Simulation summary

crystal & space group & case & method & remark & result & measured \\
\hline
Ge5SiC2 & R3m & - & GFN1-xTB (tight binding) & - & density of states within about 0.2 eV of the Fermi energy 0.083 states/eV per atom & - \\
AlInAsP & Pmm2, #25 & -3% biaxial (001) strain at constant perpendicular cell length & DFT (PBEsol) & - & mean nearest-neighbor separation 2.400 Å; shortest As–neighbor distance in the first coordination shell 2.409 Å; maximum first-shell As–neighbour separation r_max 2.550 Å & - \\
InSb₃Se₆ & - & 2D slab & HSE06@PBE & - & calculated band gap E_g 1.01 eV & - \\
Sn₄CuAu₃ & P2/m, #10 & (010) biaxial strain, ε = -1.6% & r2SCAN meta-GGA & - & cell parameter a 5.370 Å; b 4.403 Å; unit-cell edge length c 7.320 Å; density ρ 10.84 g/cc; mean nearest-neighbor separation 2.720 Å; shortest Sn–neighbor distance in the first coordination shell 2.753 Å & - \\
orthorhombic Ba₂SiO₄ & - & - & rigid-ion Morse (force field) & - & volume 16.5 Å^3/atom & volume 15.84 Å³/atom (diffraction) \\
antiperovskite Co3SnC & Pm-3m & - & PET-OMat-S (machine-learned potential) & - & volume 11.3 Å^3/atom & - \\
SnZrSr₂O₆ & I4/m, #87 & (001) biaxial strain, ε = +1.5% & rigid-ion Morse (force field) & - & strain energy 5.525 meV/atom; mean in-plane stress σ_∥ (positive = tensile) 4.193 GPa & - \\
Al₂SrSi₂ & P-3m1, #164 & - & DFT (PBE) & - & cell parameter a 4.207 Å; unit-cell edge length c 7.437 Å; density ρ 2.881 g/cc; mean nearest-neighbor separation 2.665 Å & a = 4.19, c = 7.429 Å (trigonal CaAl2Si2-type, powder XRD) \\
TlAgSe₂ & R3m, #160 & - & PET-OMat-S (machine-learned potential) & - & bulk elastic modulus 39 GPa & - \\
ZrHfSi₂O₈ & I-4, #82 & - & DFT-LDA & - & volume 9.4 Å^3/atom & - \\
NbTlCs₄Br₁₂ & R-3m, #166 & - & optB88-vdW & - & formation energy per atom -1.62 eV/atom & - \\
GeNbAsO₆ & P312, #149 & - & MACE-MPA-0 (machine-learned potential) & without LO-TO splitting & highest phonon wavenumber at q = 0 (without LO–TO splitting) 667 1/cm & - \\